Task: estimate the GGA-PBEsol result for orthorhombic W$_2$O$_3$S$_3$ [Cmmm].
Answer: lowest q = 0 optical phonon frequency ν$_{opt}$ (minus sign if imaginary) -66.37 cm-1

Task: estimate the rVV10 result for AlB3N4 [C2/m] (-1% biaxial strain in the (001) plane).
Answer: average in-plane normal stress (+ tensile, − compressive) -5.895 GPa

Task: estimate the r²SCAN result for Ca2CoAg [P4/mmm] (remark: doubtful: it includes the strain energy of another functional's geometry).
Answer: E$_f$ 0.12 eV atom⁻¹

Q: What does revPBE give for orthorhombic TiW [Cmmm] (under biaxial strain of +1% in the (001) plane)?
A: The lowest q = 0 optical phonon frequency ν$_{opt}$ (minus sign if imaginary) is 149.4 cm-1.

Task: estimate the PET-OMAD-S (machine-learned potential) result for GaSc3N4 [Cmmm].
Answer: G$_H$ 132.7 GPa, Young's modulus E in the Hill approximation 326.1 GPa, ν (Hill average) 0.229, polycrystalline P-wave velocity 8.659 km/s, v$_t$ (polycrystal) 5.133 km/s and Debye temperature Θ$_D$ from the average sound velocity 767.1 K

Task: estimate the GGA-PBEsol result for tetragonal Hf$_2$SnSiO$_8$ [I$\bar{4}$m2] (under biaxial strain of -3% in the (110) plane).
Answer: calculated smallest valence-to-conduction band gap at the same k-point 3.745 eV

Task: estimate the PBE+D3(BJ) result for hexagonal TiMoS$_4$ [P$\bar{6}$m2] (under uniaxial strain of -0.75% in the [1$\bar{1}$00] direction).
Answer: mean atomic volume 17.7 Å3/atom

Task: estimate the LDA result for a two-dimensional crystal of aluminum arsenide (AlAs).
Answer: calculated smallest valence-to-conduction band gap at the same k-point 2.298 eV

Q: What does GGA-PBE give for nickel (Ni)?
A: The net spin moment is 0.65 μB per atom.
Experiment gives Ni (Fm-3m) a saturation moment per atom of 0.6 μB (fcc).

Q: What does rigid-ion Morse (force field) give for tetragonal TiSi$_3$O$_8$ [P$\bar{4}$m2]?
A: The mean atomic volume is 18.5 Å3/atom.

Task: estimate the GGA-PBEsol result for monoclinic MnFe$_5$ [P2/m] (under biaxial strain of -1% in the (010) plane).
Answer: distance from manganese to the furthest atom in its first coordination sphere 2.416 Å and lattice strain Δd/d$_0$ of the (010) planes 0.698 %

Task: estimate the r²SCAN result for In2SbAs [P-4m2] (+3% uniaxial strain along [001]) (remark: without LO-TO splitting).
Answer: highest-frequency Γ mode without LO–TO splitting 203 cm-1

Task: estimate the PW91 result for trigonal WMoN$_2$ [P$\bar{3}$m1] (remark: doubtful: it includes the strain energy of another functional's geometry).
Answer: E$_f$ -0.34 eV atom⁻¹

Q: What does GGA-PBEsol give for hexagonal Ge$_3$As$_4$ [P6$_3$/m] (remark: doubtful)?
A: The density of states N(E) averaged over approximately E$_F$ ± 0.4 eV is 0.271 states/eV per atom.

Q: What does GGA-PBEsol give for tetragonal LaMn$_2$Si$_2$ [I4/mmm]?
A: The net spin moment is 0.68 μB per atom.
Experiment gives LaMn2Si2 (I4/mmm) a saturation moment per atom of 0.616 μB (ThCr2Si2 type, powder, 4.2 K, at 20 kOe, Faraday method).

Task: estimate the PBE+D3(BJ) result for TaWS2Se2 [P3m1] (+2.4% uniaxial strain along [1-100]).
Answer: unit cell dimension a 3.341 Å, unit cell dimension c 24.71 Å, mass per unit volume 8.283 g/cm^3, mean nearest-neighbour distance 2.491 Å, minimum distance from W to its nearest neighbors 2.425 Å and distance from tungsten to the furthest atom in its first coordination sphere 2.566 Å

Task: estimate the GGA-PBE result for orthorhombic TaNbRu$_5$Pt [Pmm2] (under biaxial strain of -2% in the (001) plane).
Answer: mean atomic volume 14.6 Å3/atom

Q: What does SevenNet-0 (machine-learned potential) give for AgP2 [P21/c] (+4.5% shear strain between [001] and [010])?
A: The total energy per atom referenced to zero strain is 1.828 meV per atom and the shear stress σ$_s$ is 0.693 GPa.

Q: What does MACE-MPA-0 (machine-learned potential) give for monoclinic FeCrSiGe [P2$_1$]?
A: The incompressibility is 129 GPa.

Q: What does rSCAN give for hexagonal mercurous iodide (HgI) [P6$_3$mc] (remark: doubtful)?
A: The density of states N(E) averaged over approximately E$_F$ ± 0.2 eV is 0.410 states/eV per atom and the average v$_F$ is 3.407 10⁵ m/s.

Q: What does r²SCAN give for tetragonal silica (SiO$_2$) [I4/mmm] (under uniaxial strain of -1% in the [100] direction)?
A: The calculated smallest valence-to-conduction band gap at the same k-point is 6.066 eV.
As measured, unstrained SiO2 (P42/mnm) has an optical gap of 8.75 eV (single crystal, 290 K, optical absorption threshold).

Q: What does MACE-MPA-0 (machine-learned potential) give for monoclinic GeSn$_5$O$_6$ [Cm]?
A: The E$_f$ is -1.37 eV atom⁻¹.

Task: estimate the HSE06@PBE result for hexagonal SiSbAsO$_7$ [P6$_3$] (5 GPa).
Answer: calculated band gap 4.04 eV

Q: What does WC give for orthorhombic TiTaO$_4$ [Cmmm] (10 GPa)?
A: The density of states N(E) averaged over approximately E$_F$ ± 0.2 eV is 0.579 states/eV per atom and the highest spin moment of any atom is 0.000 Bohr magnetons.